DFT results

Q: What does r²SCAN+SOC give for tetragonal Cu₃SbTe₄ in #121?
A: The density of states within about 0.2 eV of the Fermi energy is 0.273 states/eV per atom.

Q: What does DFT-PBEsol give for triclinic ordered Mg₀.₂₅Zn₀.₂₅Hg₀.₅O in #2?
A: The me* is 0.50 m0.

Task: estimate the DFT-PBEsol result for tetragonal GeRu₂SiY in #107.
Answer: G_Hill 72.50 GPa, Hill-averaged Young's modulus 188.2 GPa, elastic constant C11 245.9 GPa, elastic constant C12 112.7 GPa, elastic constant C13 112.7 GPa and elastic constant C33 229.5 GPa

Task: estimate the MACE-MPA-0 (machine-learned potential) result for monoclinic ordered Cd₀.₂Hg₀.₆Zn₀.₂S₀.₂Te₀.₈ in #8.
Answer: formation energy -0.32 eV/atom

Q: What does DD-RSH-CAM give for rock salt calcium oxide in #225 (uniaxial [110] strain of +1.5%)?
A: The calculated minimum direct band gap is 7.353 eV.
In experiments on unstrained CaO (NaCl type, Fm-3m), the smallest direct gap is 6.88 eV (single crystal, 2 K, direct gap at X point).

Q: What does DFT-PBEsol give for orthorhombic ordered Cs₀.₆Li₀.₄Br in #44?
A: The transverse sound velocity vt of the polycrystalline aggregate is 1.381 km/s and the Debye characteristic temperature from elastic data is 143.7 K.

Q: What does DFT-PBEsol give for tetragonal Al₂GaN₃ in #129 (at a pressure of 10 GPa) (remark: without LO-TO splitting)?
A: The top zone-centre optical mode is 827 1/cm.

Task: estimate the hybrid DFT (HSE06) result for A15 niobium-germanium (uniaxial [110] strain of +0.75%).
Answer: density of states within about 0.2 eV of the Fermi energy 0.932 states/eV per atom and uniaxial tensile stress (negative in compression) 2.243 GPa

Q: What does DFT-PBEsol give for orthorhombic AgBr₃Fr₄ in #65?
A: The calculated band-gap energy is 1.90 eV.

Q: What does DFT (LDA) give for rhombohedral LiTe₂Y in #160?
A: The me* is 2.10 m0.

Q: What does mTASK give for rhombohedral BrCl₂K in #166?
A: The me* is 2.15 m0.

Q: What does HSE06+D3(BJ) give for hexagonal magnesium iodide in #186?
A: The average volume per atom is 32.2 Å³ per atom.
When MgI2 (P-3m1) is measured, the volume is 34.18 Å³/atom (150 K, diffraction).